Calculated properties

Task: estimate the HSE06+D3 result for a freestanding sheet of titanium disulphide [P6_3mc, No. 186] (thickness 1 layer).
Answer: calculated band gap 0.75 eV
Measurements on TiS2 (P-3m1) find a band gap of 1.0 eV (film, 1 layer, ARPES).

Task: estimate the evGW@r²SCAN result for Na2Rb3CsAs2 [P3m1, No. 156].
Answer: calculated band gap 0.87 eV

Task: estimate the DFT-PBEsol result for ZnAg2MgSr [C2, No. 5].
Answer: calculated band gap 0.00 eV

Q: What does DFT-PBEsol give for BaCa2Mg2Sn2 [R-3m]?
A: The calculated band gap is 0.00 eV.

Task: estimate the DFT-PBEsol result for the Al2NiTi(11-20) surface [P3m1, No. 156] (d_slab = 5.6 Å).
Answer: calculated band gap 0.00 eV

Task: estimate the DFT (LDA) result for the InPtMg2Sr(100) surface [I4mm, No. 107] (d_slab = 8.7 Å).
Answer: calculated band gap 0.00 eV

Task: estimate the DFT-PBEsol result for the IrMn3Si(110) surface [P2_13, No. 198] (d_slab = 8.8 Å) (remark: doubtful).
Answer: calculated band gap 0.00 eV

Task: estimate the HSE12s result for the SnCuSbSe3(010) surface [P2_1/m, No. 11] (d_slab = 4.0 Å).
Answer: calculated band gap 1.36 eV

Q: What does hybrid DFT (HSE06) give for SnSO [P2_13, No. 198]?
A: The calculated band gap is 0.94 eV.

Q: What does r²SCAN+D3(BJ) give for ZrHfSe4I4 [P1, No. 1]?
A: The calculated band gap is 1.39 eV.

Task: estimate the hybrid DFT (HSE06) result for the Al3CuCo(11-20) surface [R3m, No. 160] (d_slab = 8.2 Å).
Answer: calculated band gap 0.00 eV

Task: estimate the hybrid DFT (HSE06) result for CsO4I [I41/amd].
Answer: calculated band gap 4.74 eV

Task: estimate the AM05 result for the GaAuMg6(100) surface [I4/mmm, No. 139] (d_slab = 9.8 Å).
Answer: calculated band gap 0.00 eV

Q: What does DFT-PBEsol give for the La6Te3SeS2(010) surface [C2/m, No. 12] (d_slab = 19.3 Å)?
A: The calculated band gap is 0.00 eV.

Q: What does DFT (r2SCAN) give for AgCu2 [P3112]?
A: The calculated band gap is 0.00 eV.

Q: What does DFT (r2SCAN) give for the PbCs2F6(11-20) surface [P-3m1, No. 164] (d_slab = 6.4 Å)?
A: The calculated band gap is 4.57 eV.

Q: What does DFT-PBEsol give for the Ga2LaGe2(11-20) surface [P-3m1, No. 164] (d_slab = 4.4 Å)?
A: The calculated band gap is 0.00 eV.

Q: What does HISS+SOC give for TlCs2Cl5 [I4mm, No. 107]?
A: The calculated band gap is 4.10 eV.

Task: estimate the hybrid DFT (HSE06) result for BaVS3 [Cmc21] (remark: doubtful).
Answer: calculated band gap 0.31 eV

Q: What does r²SCAN+SOC give for the Bi2SnAu(100) surface [Pmmn, No. 59] (d_slab = 5.9 Å)?
A: The calculated band gap is 0.00 eV.

Task: estimate the HSEsol result for the (100) surface of In4GaN5 [Imm2] (6.9 Å film).
Answer: calculated band gap 1.47 eV
When Ga0.2In0.8N (alloy, P63mc) is measured, the band gap is 0.98 eV (film, 10 K, photoluminescence).

Task: estimate the HSEsol result for the (010) surface of HgSnS [P21/m] (6.0 Å film).
Answer: calculated band gap 1.23 eV

Q: What does hybrid DFT (HSE06) give for InTi2 [I4/mmm, No. 139]?
A: The calculated band gap is 0.00 eV.

Task: estimate the hybrid DFT (HSE06) result for the Zn2Ag8Sc(110) surface [C2/m, No. 12] (d_slab = 4.0 Å).
Answer: calculated band gap 0.00 eV